Relaxed structures from a DFT study of Ru on Ge's site in GeTe (R3m)

They can include metastable forms and reference structures, such as a clean host or a free molecule. Learned potentials proposed many of the starting structures, and made any amorphous part.

A periodic cell (Ge24RuTe25, charge -4), relaxed in r2SCAN+rVV10:
50
Lattice="0 0 -10.8076 10.4285 6.0209 -3.6025 0 -12.0418 -3.6025" pbc="T T T"
Ge 8.334 -4.795 -14.462
Ge 6.245 -1.275 -14.421
Te 0.217 -9.689 -12.988
Te 6.239 -6.024 -12.99
Te 4.161 -2.393 -12.879
Te 8.38 -2.373 -12.918
Te 6.301 1.271 -12.95
Te 8.477 4.665 -12.88
Te 2.07 -6.054 -12.829
Ge 0.075 -7.321 -11.113
Ge 6.441 3.662 -11.095
Ge 6.336 -3.626 -10.989
Ge 8.409 -0.08 -10.958
Ge 4.218 -7.292 -10.943
Ge 10.42 3.574 -10.932
Ge 2.148 -3.677 -10.827
Ge 4.188 -0.114 -10.822
Te 8.409 -4.849 -9.458
Te 2.138 -8.433 -9.384
Te 2.089 -1.197 -9.401
Te 8.391 2.367 -9.374
Te 0.064 -4.857 -9.297
Te 4.263 -4.818 -9.326
Te 6.323 -1.246 -9.315
Te 4.216 2.388 -9.279
Ge 4.038 -2.372 -7.495
Ge 0.066 -9.687 -7.352
Ge 2.202 1.191 -7.386
Ge 8.411 4.772 -7.434
Ge 2.102 -6.077 -7.349
Ge 8.469 -2.597 -7.292
Ge 6.258 1.222 -7.309
Ge 6.416 -5.987 -7.249
Ru 8.085 -4.676 -6.008
Te 0.102 -7.267 -5.779
Te 2.122 -3.627 -5.802
Te 6.352 3.598 -5.774
Te 4.25 -7.178 -5.708
Te 8.377 -0.061 -5.742
Te 0.113 -0.027 -5.716
Te 4.245 0.04 -5.718
Te 5.917 -3.409 -5.513
Ge 2.195 -8.394 -3.75
Ge 4.205 -4.816 -3.77
Ge 2.06 -1.209 -3.793
Ge 8.332 2.297 -3.726
Ge 4.139 2.367 -3.73
Ge 0.013 -4.825 -3.622
Te 0.037 -2.403 -2.194
Te 2.117 1.202 -2.154

A periodic cell (Ge49RuTe50, charge -4), relaxed in r2SCAN+rVV10:
100
Lattice="10.4285 -6.0209 -7.205 0 12.0418 -7.205 10.4285 6.0209 7.205" pbc="T T T"
Ge 8.364 7.211 -11.09
Ge 12.547 7.078 -10.862
Ge 10.458 3.597 -10.846
Te 6.28 6.099 -9.482
Te 8.349 9.656 -9.466
Te 10.487 -1.148 -9.394
Te 8.347 2.484 -9.393
Te 12.551 2.468 -9.384
Te 14.646 6.055 -9.373
Te 16.747 9.62 -9.423
Te 12.542 9.665 -9.408
Te 10.522 6.022 -9.303
Te 4.146 9.692 -9.332
Ge 12.469 4.808 -7.366
Ge 8.385 4.756 -7.294
Ge 6.296 8.359 -7.319
Ge 10.465 8.354 -7.286
Ge 10.437 1.124 -7.246
Ge 2.121 8.405 -7.222
Ge 14.616 8.396 -7.249
Ge 4.153 11.915 -7.204
Ge 16.742 11.94 -7.248
Te 10.573 -3.554 -5.79
Te 8.337 0.043 -5.751
Te 12.535 0.086 -5.768
Te 6.282 3.682 -5.797
Te 10.453 3.676 -5.792
Te 4.206 7.277 -5.816
Te 8.366 7.269 -5.808
Te 12.536 7.281 -5.776
Te 16.698 7.277 -5.801
Te 6.297 10.845 -5.816
Te 10.432 10.854 -5.826
Te 14.63 3.692 -5.733
Te 18.865 10.744 -5.738
Te 2.086 10.884 -5.724
Te 14.591 10.923 -5.74
Ge 10.465 -1.365 -3.792
Ge 4.064 9.664 -3.792
Ge 16.839 9.677 -3.824
Ge 16.777 2.32 -3.65
Ge 4.169 2.377 -3.653
Ge 2.096 5.991 -3.695
Ge 10.445 5.984 -3.682
Ge 6.291 13.198 -3.682
Ge 14.621 13.186 -3.691
Ge 14.649 -1.295 -3.647
Ge 6.253 -1.223 -3.638
Ge 12.583 2.339 -3.636
Ge 8.334 2.359 -3.644
Ge 18.809 5.949 -3.627
Ge 6.267 6.022 -3.624
Ge 14.655 5.99 -3.63
Ge 8.332 9.572 -3.624
Ge 12.557 9.615 -3.608
Ge 10.46 13.201 -3.612
Te 18.875 1.17 -2.182
Te 2.106 1.255 -2.168
Te 10.449 1.29 -2.189
Te 4.164 4.919 -2.179
Te 8.352 4.907 -2.189
Te 12.523 4.901 -2.197
Te 6.246 8.489 -2.158
Te 10.437 8.481 -2.166
Te 14.629 8.494 -2.156
Te 8.34 12.073 -2.186
Te 10.441 15.674 -2.218
Te 14.655 1.259 -2.112
Te 6.252 1.365 -2.114
Te 16.708 4.863 -2.126
Te 12.45 12.071 -2.061
Ge 8.373 -0.107 -0.145
Ge 12.519 -0.077 -0.092
Ge 6.29 3.537 -0.07
Ge 10.417 3.534 -0.115
Ge 18.888 3.54 -0.08
Ge 2.168 3.582 -0.077
Ge 14.533 3.606 -0.138
Ge 12.555 7.224 -0.108
Ge 16.698 7.184 -0.062
Ge 10.506 10.82 -0.08
Ge 14.648 10.77 -0.114
Ge 8.36 14.388 -0.076
Ge 4.225 7.247 -0.023
Ge 8.35 7.222 -0.049
Ge 6.276 10.733 -0.022
Ru 18.365 1.401 0.952
Te 8.356 2.415 1.392
Te 4.203 2.468 1.435
Te 12.479 2.472 1.377
Te 10.451 6.099 1.406
Te 14.588 6.135 1.423
Te 12.549 9.714 1.423
Te 10.436 13.296 1.44
Te 6.284 6.118 1.461
Te 8.363 9.7 1.479
Te 16.296 2.657 1.699
Ge 8.41 4.719 3.462
Ge 12.53 4.756 3.549
Ge 10.478 8.319 3.501

A periodic cell (Ge24RuTe25, charge -1, atomic moments summing to 0.8 μB), relaxed in r2SCAN+rVV10:
50
Lattice="0 0 -10.8076 10.4285 6.0209 -3.6025 0 -12.0418 -3.6025" pbc="T T T"
Ge 8.352 -4.784 -14.493
Te 0.204 -9.629 -12.976
Te 6.338 -5.998 -13.048
Te 8.377 -2.428 -13.033
Te 6.295 1.238 -12.962
Te 2.106 -6.052 -12.902
Te 4.203 -2.424 -12.936
Te 8.365 4.665 -12.906
Ge 0.054 -7.303 -11.094
Ge 6.384 3.626 -11.022
Ge 10.417 3.567 -10.951
Ge 4.207 -7.276 -10.935
Ge 8.362 0.015 -10.884
Ge 2.151 -3.664 -10.833
Ge 6.407 -3.677 -10.793
Ge 4.159 -0.111 -10.812
Te 2.145 -8.437 -9.405
Te 0.077 -4.868 -9.379
Te 2.074 -1.209 -9.399
Te 4.274 -4.838 -9.34
Te 6.331 -1.227 -9.348
Te 4.209 2.373 -9.349
Te 8.381 2.403 -9.336
Te 8.459 -4.853 -9.197
Ge 4.003 -2.345 -7.487
Ge 2.163 1.174 -7.394
Ge 0.073 -9.676 -7.263
Ge 2.092 -6.064 -7.342
Ge 6.238 1.218 -7.316
Ge 8.451 4.773 -7.294
Ge 6.305 -6.137 -7.233
Ge 8.514 -2.42 -7.23
Ru 8.158 -4.675 -6.13
Te 0.011 -0.008 -5.883
Te 0.081 -7.246 -5.804
Te 2.099 -3.612 -5.835
Te 4.195 0.038 -5.766
Te 6.344 3.595 -5.809
Te 4.204 -7.213 -5.704
Te 8.357 0.007 -5.721
Te 5.959 -3.454 -5.591
Ge 2.189 -8.407 -3.764
Ge 4.256 -4.833 -3.74
Ge 2.164 -1.265 -3.71
Ge 6.269 -1.255 -3.657
Ge 4.14 2.349 -3.715
Ge 8.354 2.305 -3.706
Ge 0.017 -4.818 -3.616
Te 0.084 -2.418 -2.172
Te 2.124 1.171 -2.173

A periodic cell (Ge24RuTe25, charge -1, atomic moments summing to 2.3 μB), relaxed in r2SCAN+rVV10 with forces of up to 0.11 eV/Å left:
50
Lattice="0 0 -10.8076 10.4285 6.0209 -3.6025 0 -12.0418 -3.6025" pbc="T T T"
Ge 8.323 -4.8 -14.497
Te 0.194 -9.633 -12.977
Te 6.295 -6.009 -13.008
Te 4.198 -2.4 -12.951
Te 8.4 -2.401 -13.028
Te 2.138 -6.046 -12.928
Te 6.299 1.235 -12.945
Te 8.429 4.682 -12.896
Ge 0.04 -7.312 -11.054
Ge 6.416 3.647 -11.008
Ge 4.218 -7.31 -10.923
Ge 8.369 -0.019 -10.901
Ge 10.427 3.58 -10.945
Ge 2.137 -3.669 -10.833
Ge 6.357 -3.682 -10.799
Ge 4.176 -0.093 -10.821
Te 2.15 -8.455 -9.4
Te 0.082 -4.854 -9.361
Te 2.08 -1.193 -9.409
Te 8.403 2.394 -9.366
Te 8.444 -4.861 -9.296
Te 4.27 -4.842 -9.313
Te 6.344 -1.228 -9.336
Te 4.24 2.379 -9.335
Ge 3.974 -2.334 -7.51
Ge 2.154 1.17 -7.385
Ge 0.071 -9.696 -7.283
Ge 2.101 -6.065 -7.325
Ge 8.502 -2.395 -7.277
Ge 6.258 1.203 -7.319
Ge 8.417 4.759 -7.299
Ge 6.294 -6.142 -7.244
Ru 8.11 -4.662 -6.178
Te 0.039 0.001 -5.859
Te 0.092 -7.269 -5.78
Te 2.11 -3.618 -5.832
Te 4.221 0.036 -5.783
Te 6.349 3.586 -5.775
Te 4.201 -7.214 -5.717
Te 8.387 -0.001 -5.726
Te 5.96 -3.407 -5.62
Ge 2.186 -8.43 -3.738
Ge 4.223 -4.826 -3.73
Ge 2.11 -1.256 -3.702
Ge 6.272 -1.242 -3.656
Ge 4.134 2.349 -3.71
Ge 8.34 2.32 -3.68
Ge 0.032 -4.821 -3.625
Te 0.075 -2.428 -2.158
Te 2.13 1.163 -2.15

A periodic cell (Ge49RuTe50, charge -1, atomic moments summing to 0.8 μB), relaxed in r2SCAN+rVV10:
100
Lattice="10.4285 -6.0209 -7.205 0 12.0418 -7.205 10.4285 6.0209 7.205" pbc="T T T"
Ge 12.583 7.15 -10.957
Ge 10.434 3.566 -10.93
Ge 8.294 7.226 -10.933
Te 10.376 6.11 -9.558
Te 8.359 9.624 -9.551
Te 6.284 6.088 -9.503
Te 10.489 -1.128 -9.387
Te 8.345 2.471 -9.419
Te 12.534 2.486 -9.411
Te 14.62 6.066 -9.392
Te 16.729 9.631 -9.406
Te 4.161 9.701 -9.397
Te 12.554 9.673 -9.44
Ge 8.381 4.778 -7.293
Ge 12.565 4.779 -7.27
Ge 6.294 8.406 -7.266
Ge 10.449 8.421 -7.27
Ge 14.614 8.392 -7.251
Ge 8.53 -2.369 -7.151
Ge 10.456 1.175 -7.239
Ge 2.128 8.428 -7.211
Ge 16.758 11.824 -7.152
Ge 4.16 11.936 -7.2
Te 10.61 -3.537 -5.779
Te 12.55 0.078 -5.806
Te 6.282 3.69 -5.807
Te 10.452 3.692 -5.804
Te 14.629 3.673 -5.777
Te 4.214 7.276 -5.8
Te 8.369 7.281 -5.798
Te 12.525 7.286 -5.791
Te 16.718 7.266 -5.827
Te 18.852 10.708 -5.777
Te 2.083 10.89 -5.755
Te 6.294 10.873 -5.78
Te 10.441 10.881 -5.798
Te 8.358 0.106 -5.727
Te 14.576 10.889 -5.714
Ge 10.495 -1.315 -3.798
Ge 16.776 9.605 -3.791
Ge 4.07 9.681 -3.789
Ge 14.653 -1.272 -3.654
Ge 6.244 -1.213 -3.689
Ge 4.197 2.369 -3.663
Ge 2.123 6.012 -3.679
Ge 10.44 5.992 -3.65
Ge 6.284 13.188 -3.657
Ge 14.576 13.204 -3.69
Ge 8.368 2.372 -3.621
Ge 12.559 2.35 -3.624
Ge 6.291 6.031 -3.63
Ge 14.649 6.009 -3.628
Ge 18.808 5.973 -3.64
Ge 8.341 9.564 -3.638
Ge 12.554 9.611 -3.609
Ge 10.45 13.223 -3.626
Ge 16.779 2.352 -3.539
Te 2.127 1.246 -2.164
Te 10.457 1.263 -2.18
Te 4.19 4.902 -2.197
Te 8.358 4.892 -2.176
Te 12.53 4.892 -2.198
Te 6.254 8.493 -2.186
Te 10.445 8.48 -2.158
Te 14.64 8.479 -2.161
Te 8.352 12.065 -2.197
Te 10.457 15.679 -2.196
Te 6.272 1.311 -2.147
Te 14.647 1.253 -2.125
Te 16.715 4.875 -2.142
Te 12.477 12.088 -2.129
Te 18.833 1.242 -1.955
Ge 12.523 -0.061 -0.072
Ge 2.192 3.596 -0.139
Ge 6.289 3.575 -0.079
Ge 10.428 3.573 -0.104
Ge 14.542 3.612 -0.149
Ge 4.23 7.211 -0.077
Ge 8.348 7.206 -0.07
Ge 12.515 7.198 -0.083
Ge 16.705 7.218 -0.058
Ge 6.299 10.752 -0.073
Ge 10.462 10.78 -0.058
Ge 14.617 10.783 -0.053
Ge 8.399 14.352 -0.127
Ge 8.367 0.014 -0.029
Ru 18.55 1.375 1.048
Te 4.206 2.463 1.406
Te 8.356 2.46 1.407
Te 12.504 2.467 1.375
Te 6.282 6.09 1.417
Te 10.433 6.074 1.392
Te 14.597 6.126 1.409
Te 8.359 9.675 1.435
Te 12.522 9.685 1.444
Te 10.455 13.277 1.408
Te 16.376 2.598 1.618
Ge 12.521 4.777 3.529
Ge 8.403 4.819 3.624
Ge 10.472 8.368 3.649

A periodic cell (Ge24RuTe25, charge -3, atomic moments summing to 0.8 μB), relaxed in r2SCAN+rVV10:
50
Lattice="0 0 -10.8076 10.4285 6.0209 -3.6025 0 -12.0418 -3.6025" pbc="T T T"
Ge 8.369 -4.791 -14.49
Ge 6.264 -1.272 -14.429
Te 0.206 -9.672 -12.998
Te 6.297 -6.007 -13.013
Te 8.392 -2.393 -12.95
Te 2.085 -6.053 -12.862
Te 4.175 -2.409 -12.898
Te 6.299 1.256 -12.948
Te 8.436 4.666 -12.879
Ge 0.074 -7.319 -11.106
Ge 6.42 3.652 -11.065
Ge 4.213 -7.283 -10.939
Ge 6.364 -3.649 -10.926
Ge 8.386 -0.053 -10.936
Ge 10.419 3.577 -10.927
Ge 2.154 -3.655 -10.83
Ge 4.177 -0.108 -10.819
Te 2.145 -8.432 -9.396
Te 8.436 -4.844 -9.36
Te 2.079 -1.197 -9.404
Te 8.386 2.383 -9.357
Te 0.062 -4.866 -9.343
Te 4.268 -4.828 -9.332
Te 6.326 -1.244 -9.332
Te 4.209 2.381 -9.31
Ge 4.011 -2.373 -7.483
Ge 2.186 1.192 -7.388
Ge 8.419 4.774 -7.384
Ge 0.072 -9.682 -7.325
Ge 2.092 -6.074 -7.347
Ge 8.472 -2.519 -7.272
Ge 6.26 1.22 -7.311
Ge 6.364 -6.029 -7.233
Ru 8.098 -4.676 -6.065
Te 0.088 -7.269 -5.796
Te 2.107 -3.631 -5.802
Te 0.091 -0.033 -5.763
Te 6.345 3.603 -5.794
Te 4.223 -7.196 -5.703
Te 4.222 0.034 -5.739
Te 8.369 -0.034 -5.726
Te 5.928 -3.423 -5.54
Ge 2.206 -8.382 -3.758
Ge 2.091 -1.229 -3.769
Ge 4.237 -4.827 -3.744
Ge 8.332 2.301 -3.715
Ge 4.136 2.354 -3.715
Ge 0.018 -4.819 -3.624
Te 0.049 -2.413 -2.189
Te 2.115 1.183 -2.161

A periodic cell (Ge24RuTe25, charge +2), relaxed in HSE06:
50
Lattice="0 0 -10.8076 10.4285 6.0209 -3.6025 0 -12.0418 -3.6025" pbc="T T T"
Ge 8.362 -4.837 -14.446
Ge 10.403 -1.186 -14.392
Te 0.009 -9.864 -13.23
Te 8.559 4.939 -13.147
Te 4.238 -2.414 -12.964
Te 6.312 1.249 -12.978
Te 2.124 -6.054 -12.943
Te 6.332 -6.029 -12.915
Te 8.371 -2.392 -12.917
Ge 2.006 -3.657 -10.858
Ge 6.148 -3.612 -10.893
Ge 10.381 -3.617 -10.853
Ge 4.114 -0.027 -10.861
Ge 6.258 3.61 -10.874
Ge 4.135 -7.247 -10.832
Ge 8.291 0.01 -10.827
Ge 10.422 3.634 -10.844
Te 1.894 -1.087 -9.625
Te 4.182 -4.797 -9.372
Te 4.202 2.424 -9.427
Te 2.101 -8.44 -9.333
Te 0.027 -4.816 -9.335
Te 6.25 -1.158 -9.339
Te 8.375 2.473 -9.312
Te 8.533 -4.855 -9.21
Ge 6.267 -6.046 -7.263
Ge 8.267 -2.46 -7.256
Ge 10.378 1.111 -7.286
Ge 2.079 -6.016 -7.238
Ge 4.178 -2.446 -7.188
Ge 2.026 1.168 -7.239
Ge 6.223 1.18 -7.23
Ge 8.312 4.798 -7.199
Te 0.031 -7.168 -5.759
Te 4.239 -7.205 -5.774
Te 8.369 -0.005 -5.771
Te 2.117 -3.6 -5.713
Te 6.275 -3.595 -5.732
Te 0.029 0.012 -5.713
Te 4.172 0.014 -5.733
Te 6.287 3.628 -5.692
Ru 10.406 6.004 -3.926
Ge 2.036 -8.47 -3.656
Ge 2.058 -1.245 -3.651
Ge 8.328 2.424 -3.661
Ge 4.156 -4.871 -3.624
Ge 6.26 -1.217 -3.635
Ge 4.134 2.384 -3.619
Te 1.974 1.136 -2.09
Te 0.064 -2.229 -2.009

A periodic cell (Ge24RuTe25, charge +4), relaxed in HSE06:
50
Lattice="0 0 -10.8076 10.4285 6.0209 -3.6025 0 -12.0418 -3.6025" pbc="T T T"
Te 10.411 -3.805 -16.817
Ge 6.203 -8.428 -14.463
Ge 8.387 -4.842 -14.413
Ge 6.257 -1.281 -14.425
Te 8.601 4.924 -13.156
Te 4.179 -9.597 -13.015
Te 2.131 -6.072 -12.959
Te 8.412 -2.407 -12.989
Te 6.331 1.22 -12.989
Te 6.336 -6.027 -12.94
Te 4.26 -2.467 -12.939
Ge 2.044 -3.649 -10.873
Ge 6.159 -3.556 -10.867
Ge 2.028 -10.86 -10.815
Ge 0.019 -7.212 -10.836
Ge 4.209 -7.208 -10.822
Ge 8.326 -7.226 -10.766
Ge 10.403 -3.627 -10.816
Ge 4.16 0.045 -10.837
Ge 8.279 0.079 -10.799
Te 1.926 -1.083 -9.651
Te 2.139 -8.438 -9.384
Te 0.067 -4.823 -9.373
Te 4.206 -4.769 -9.383
Te 8.386 2.53 -9.359
Te 0.046 -12.003 -9.274
Te 6.313 -8.395 -9.293
Te 6.252 -1.103 -9.346
Te 8.532 -4.845 -9.19
Ge 6.302 -6.05 -7.258
Ge 8.26 -2.44 -7.259
Ge 10.384 1.046 -7.303
Ge 2.073 -5.98 -7.189
Ge 4.207 -2.417 -7.216
Ge 0.02 -2.341 -7.226
Ge 6.265 1.208 -7.224
Te 4.247 -7.193 -5.786
Te 8.374 -0.003 -5.778
Te 4.178 0.069 -5.782
Te 0.019 -7.119 -5.719
Te 6.289 -3.577 -5.742
Te 2.147 -3.55 -5.749
Ru 0 -12.036 -3.895
Ge 2.027 -8.463 -3.64
Ge 4.149 -4.903 -3.625
Ge 2.07 -1.263 -3.561
Ge 4.127 2.37 -3.621
Ge 8.374 2.404 -3.638
Te 1.992 1.14 -2.084
Te 0.053 -2.2 -1.945

A periodic cell (Ge24RuTe25, charge +3, net moment 3 μB), relaxed in HSE06 with forces of up to 0.14 eV/Å left:
50
Lattice="0 0 -10.8076 10.4285 6.0209 -3.6025 0 -12.0418 -3.6025" pbc="T T T"
Ge 8.377 -4.855 -14.426
Ge 10.408 -1.188 -14.412
Te 0.019 -9.863 -13.244
Te 8.594 4.959 -13.165
Te 2.107 -6.079 -12.971
Te 6.307 1.219 -12.983
Te 6.321 -6.031 -12.947
Te 4.23 -2.448 -12.931
Te 8.381 -2.422 -12.934
Ge 2.019 -3.63 -10.879
Ge 6.133 -3.58 -10.887
Ge 4.146 0.021 -10.866
Ge 4.146 -7.239 -10.813
Ge 10.387 -3.623 -10.808
Ge 8.276 0.015 -10.843
Ge 6.237 3.597 -10.843
Ge 10.414 3.655 -10.824
Te 1.897 -1.077 -9.642
Te 0.018 -4.814 -9.356
Te 4.17 -4.783 -9.361
Te 6.222 -1.16 -9.368
Te 4.205 2.426 -9.377
Te 2.107 -8.456 -9.324
Te 10.425 -1.135 -9.33
Te 8.368 2.465 -9.344
Te 8.503 -4.896 -9.2
Ge 6.265 -6.027 -7.266
Ge 8.298 -2.464 -7.278
Ge 10.398 1.081 -7.282
Ge 2.055 -6.008 -7.217
Ge 4.18 -2.442 -7.207
Ge 2.046 1.179 -7.219
Ge 6.236 1.187 -7.21
Ge 8.306 4.794 -7.226
Te 4.21 -7.194 -5.778
Te 6.273 -3.602 -5.752
Te 8.377 -0.023 -5.757
Te 2.096 -3.576 -5.731
Te 0.032 0.014 -5.686
Te 4.161 0.026 -5.724
Te 6.266 3.618 -5.715
Ge 2.093 -8.467 -3.66
Ge 4.165 2.401 -3.669
Ge 8.343 2.412 -3.665
Ge 4.152 -4.885 -3.638
Ge 2.057 -1.238 -3.605
Ge 6.256 -1.242 -3.615
Te 1.994 1.147 -2.08
Te 0.014 -2.232 -1.995
Ru 0.002 0.001 -0.335

A periodic cell (Ge24RuTe25, charge -2, net moment 2 μB), relaxed in HSE06:
50
Lattice="0 0 -10.8076 10.4285 6.0209 -3.6025 0 -12.0418 -3.6025" pbc="T T T"
Ge 8.33 -4.804 -14.529
Te 6.31 -6.005 -13.033
Te 4.19 -2.413 -12.957
Te 8.383 -2.423 -13.014
Te 6.301 1.247 -12.96
Te 0.191 -9.611 -12.94
Te 2.114 -6.044 -12.889
Te 8.384 4.678 -12.922
Ge 0.049 -7.316 -11.064
Ge 6.391 3.636 -11.026
Ge 4.208 -7.295 -10.914
Ge 8.376 -0.03 -10.9
Ge 10.417 3.568 -10.931
Ge 2.141 -3.654 -10.806
Ge 6.369 -3.662 -10.837
Ge 4.171 -0.094 -10.813
Te 2.143 -8.43 -9.398
Te 0.077 -4.842 -9.357
Te 2.108 -1.199 -9.375
Te 6.343 -1.221 -9.353
Te 8.387 2.397 -9.363
Te 4.269 -4.835 -9.338
Te 8.42 -4.843 -9.29
Te 4.22 2.39 -9.338
Ge 4.02 -2.361 -7.473
Ge 0.057 -9.692 -7.261
Ge 2.095 -6.058 -7.336
Ge 8.494 -2.436 -7.284
Ge 2.165 1.169 -7.345
Ge 6.242 1.203 -7.293
Ge 8.428 4.757 -7.314
Ge 6.303 -6.149 -7.234
Ru 8.149 -4.656 -6.225
Te 0.092 -7.246 -5.81
Te 2.111 -3.602 -5.845
Te 0.041 -0.004 -5.844
Te 4.227 0.023 -5.756
Te 6.348 3.59 -5.791
Te 4.208 -7.207 -5.725
Te 8.372 -0.01 -5.741
Te 5.988 -3.45 -5.594
Ge 2.162 -8.418 -3.686
Ge 4.265 -4.835 -3.731
Ge 2.114 -1.237 -3.725
Ge 8.349 2.312 -3.686
Ge 4.144 2.353 -3.704
Ge 0.03 -4.832 -3.613
Ge 6.271 -1.271 -3.644
Te 0.071 -2.428 -2.204
Te 2.135 1.18 -2.176

A periodic cell (Ge24RuTe25, charge -1, net moment 3 μB), relaxed in HSE06 with forces of up to 0.12 eV/Å left:
50
Lattice="0 0 -10.8076 10.4285 6.0209 -3.6025 0 -12.0418 -3.6025" pbc="T T T"
Ge 8.325 -4.798 -14.491
Te 0.172 -9.614 -12.96
Te 6.309 -6.009 -13.021
Te 4.197 -2.408 -12.96
Te 8.409 -2.414 -13.039
Te 6.298 1.231 -12.953
Te 2.154 -6.037 -12.942
Te 8.402 4.694 -12.896
Ge 0.047 -7.313 -11.046
Ge 6.418 3.64 -11.009
Ge 4.209 -7.307 -10.902
Ge 8.365 -0.016 -10.893
Ge 10.415 3.572 -10.941
Ge 2.13 -3.665 -10.829
Ge 6.349 -3.678 -10.797
Ge 4.183 -0.085 -10.813
Te 2.144 -8.452 -9.398
Te 0.082 -4.855 -9.37
Te 2.103 -1.211 -9.385
Te 8.397 2.392 -9.372
Te 8.422 -4.851 -9.314
Te 4.264 -4.837 -9.321
Te 6.349 -1.229 -9.342
Te 4.244 2.393 -9.338
Ge 3.979 -2.337 -7.497
Ge 2.156 1.182 -7.374
Ge 0.062 -9.699 -7.261
Ge 2.098 -6.054 -7.312
Ge 8.505 -2.383 -7.267
Ge 6.247 1.195 -7.305
Ge 8.423 4.762 -7.284
Ge 6.275 -6.154 -7.238
Ru 8.123 -4.671 -6.193
Te 0.027 0.007 -5.873
Te 0.082 -7.264 -5.788
Te 2.11 -3.609 -5.841
Te 4.215 0.025 -5.786
Te 6.35 3.587 -5.784
Te 4.195 -7.226 -5.73
Te 8.392 0.006 -5.73
Te 5.99 -3.428 -5.639
Ge 2.176 -8.43 -3.715
Ge 4.235 -4.822 -3.727
Ge 2.112 -1.256 -3.689
Ge 6.274 -1.257 -3.659
Ge 4.144 2.346 -3.707
Ge 8.343 2.325 -3.669
Ge 0.042 -4.823 -3.624
Te 0.076 -2.45 -2.186
Te 2.151 1.174 -2.176

A periodic cell (Ge24RuTe25, charge -1, net moment 1 μB), relaxed in HSE06 with forces of up to 0.11 eV/Å left:
50
Lattice="0 0 -10.8076 10.4285 6.0209 -3.6025 0 -12.0418 -3.6025" pbc="T T T"
Ge 8.331 -4.794 -14.523
Te 6.358 -5.989 -13.091
Te 10.406 -6.007 -13.146
Te 8.384 -2.457 -13.097
Te 0.192 -9.603 -12.963
Te 4.204 -2.423 -12.968
Te 6.301 1.229 -12.969
Te 2.123 -6.047 -12.916
Te 8.349 4.66 -12.927
Ge 0.052 -7.311 -11.082
Ge 6.391 3.608 -11.038
Ge 10.408 3.555 -10.968
Ge 4.196 -7.288 -10.903
Ge 8.361 0.023 -10.857
Ge 2.138 -3.652 -10.817
Ge 6.402 -3.687 -10.756
Ge 4.168 -0.086 -10.812
Te 2.143 -8.436 -9.405
Te 0.077 -4.863 -9.378
Te 2.108 -1.212 -9.385
Te 6.33 -1.22 -9.357
Te 4.21 2.382 -9.35
Te 8.384 2.408 -9.357
Te 4.27 -4.836 -9.345
Te 8.452 -4.845 -9.152
Ge 4.015 -2.343 -7.481
Ge 2.166 1.19 -7.385
Ge 2.09 -6.052 -7.318
Ge 6.23 1.199 -7.294
Ge 0.052 -9.679 -7.22
Ge 6.287 -6.153 -7.203
Ge 8.506 -2.4 -7.202
Ge 8.438 4.784 -7.25
Ru 8.199 -4.688 -6.162
Te 0.077 -7.237 -5.802
Te 2.101 -3.601 -5.845
Te 4.196 0.031 -5.77
Te 6.343 3.583 -5.808
Te 4.197 -7.219 -5.711
Te 8.364 0.016 -5.723
Te 5.992 -3.469 -5.623
Ge 4.253 -4.818 -3.754
Ge 2.185 -8.405 -3.72
Ge 2.151 -1.261 -3.684
Ge 6.26 -1.27 -3.701
Ge 8.361 2.299 -3.687
Ge 4.146 2.351 -3.693
Ge 0.036 -4.834 -3.621
Te 0.083 -2.441 -2.194
Te 2.134 1.175 -2.18

A periodic cell (Ge24RuTe25, charge +1, net moment 1 μB), relaxed in DD-RSH-CAM with forces of up to 0.14 eV/Å left:
50
Lattice="0 0 -10.8076 10.4285 6.0209 -3.6025 0 -12.0418 -3.6025" pbc="T T T"
Ge 8.348 -4.849 -14.462
Ge 10.394 -1.189 -14.422
Te 0.021 -9.864 -13.193
Te 8.569 4.942 -13.118
Te 6.3 1.229 -12.951
Te 2.109 -6.055 -12.943
Te 6.299 -6.026 -12.921
Te 4.23 -2.409 -12.926
Te 8.368 -2.409 -12.91
Ge 4.15 -7.255 -10.853
Ge 2.038 -3.638 -10.867
Ge 6.166 -3.593 -10.883
Ge 10.397 -3.625 -10.858
Ge 4.133 -0.008 -10.88
Ge 8.3 0.002 -10.862
Ge 6.263 3.611 -10.857
Ge 10.405 3.628 -10.86
Te 1.898 -1.077 -9.591
Te 2.112 -8.444 -9.311
Te 0.019 -4.823 -9.336
Te 4.186 -4.785 -9.338
Te 6.244 -1.172 -9.34
Te 4.214 2.43 -9.348
Te 8.362 2.443 -9.316
Te 8.508 -4.874 -9.211
Ge 6.264 -6.047 -7.259
Ge 8.303 -2.444 -7.266
Ge 10.404 1.113 -7.279
Ge 2.053 1.183 -7.251
Ge 2.082 -6.011 -7.241
Ge 4.172 -2.454 -7.218
Ge 6.225 1.196 -7.249
Ge 8.32 4.801 -7.244
Te 0.032 -7.178 -5.722
Te 4.217 -7.207 -5.748
Te 2.1 -3.593 -5.707
Te 6.266 -3.598 -5.733
Te 0.024 0.008 -5.707
Te 4.174 0.023 -5.711
Te 8.385 -0.01 -5.735
Te 6.27 3.618 -5.703
Ru 10.421 6.015 -3.933
Ge 2.063 -8.465 -3.675
Ge 4.152 -4.859 -3.658
Ge 2.062 -1.231 -3.656
Ge 4.158 2.394 -3.668
Ge 8.326 2.42 -3.658
Ge 6.266 -1.218 -3.639
Te 1.992 1.145 -2.086
Te 0.035 -2.24 -2.006
